With optB86b-vdW, we obtain for SnGe2SeTe2(010) (space group Cm) (d_slab = 6.3 Å) an IP of 4.7 eV.

Calculations on Lu incorporated on the Ba sublattice (Lu_Ba) in IrBa2O4 (space group I4/mmm) (1 in every 10 substituted) with r2SCAN meta-GGA yield an a of 3.999 Å, a unit-cell parameter c of 13.14 Å, an average nearest-neighbor distance at the 9-coordinate dopant site of 2.523 Å and a volume change per atom of -2.129 %.

With HSE06 hybrid DFT, we obtain for a (100) thin film of Pt2CoZr (~8 Å thick ({110} of the parent tetragonal lattice), outermost Co replaced by Fe) a density of states within about 0.2 eV of the Fermi energy of 0.343 states/eV per atom, a spin polarization near the Fermi level of -4.06 % and a largest local spin magnetic moment μ_spin of 3.582 μ_B.

With HSE06 hybrid DFT, we obtain for the neutral Se vacancy (V_Se) (site 6 of 6) in a sheet of Pt2SSe3 (supercell of 36 atoms) a computed widest band gap in the vicinity of the Fermi level of 0.993 eV and a computed energy of the lowest unoccupied state relative to the highest occupied state of 0.993 eV.

With PBEsol+DMFT, we obtain for Fe4TaSc (space group F-43m) a largest lasting magnetic moment of any d shell in the paramagnetic regime of 0.898 μ_B and a largest equal-time local magnetic moment of any d shell of 2.013 μ_B.

Calculations on Zn substituting for In in Hf4In2BN (space group P-3m1) (1 in 8) with DFT (PBEsol) yield a substitutional energy of 0.7 eV.

With r²SCAN0, we obtain for the neutral Cr vacancy (V_Cr) in chromium triiodide (space group P-31m) (supercell of 24 atoms) a computed widest band gap in the vicinity of the Fermi level of 1.184 eV, a net spin magnetic moment per cell of 12 μ_B and a largest local spin magnetic moment μ_spin of 3.403 μ_B. Experimentally, undoped CrI3 (C2/m) has an optical gap of 1.14 eV (single crystal, 300 K, transmittance and reflectance).

Calculations on a neutral W vacancy in MgZn2WO6 (space group R3) (40-atom cell) with r²SCAN+D3(BJ)-ATM yield a computed widest band gap in the vicinity of the Fermi level of 1.894 eV and a computed energy of the lowest unoccupied state relative to the highest occupied state of 0.423 eV.

Calculations on Li substituting for Au (site 1 of 3) in Ba2Au4Sn3Sb (space group C222) (1 in 12) with DFT (PBEsol) yield an a of 6.754 Å, a b of 6.794 Å, a unit-cell parameter c of 11.21 Å, an average nearest-neighbor distance at the 4-coordinate dopant site of 2.832 Å and a volume change per atom of 0.044 %.

Calculations on ScLuCF2 (space group C2/m) with DFT (PBEsol) (remark: doubtful) yield a hole effective mass mh* harmonically averaged over directions of 1.172 mₑ.

Calculations on Al incorporated on the Be sublattice (Al_Be) in BeLi2SiTe4 (space group I-4) (1 in every 4 substituted) with r2SCAN meta-GGA yield an a of 6.332 Å, a unit-cell parameter c of 11.21 Å, an average nearest-neighbor distance at the 4-coordinate dopant site of 2.622 Å and a volume change per atom of 1.947 %.

With DFT (PBEsol), we obtain for Co5IrRu4 (space group P3m1) a formation energy per atom of 0.1 eV per atom.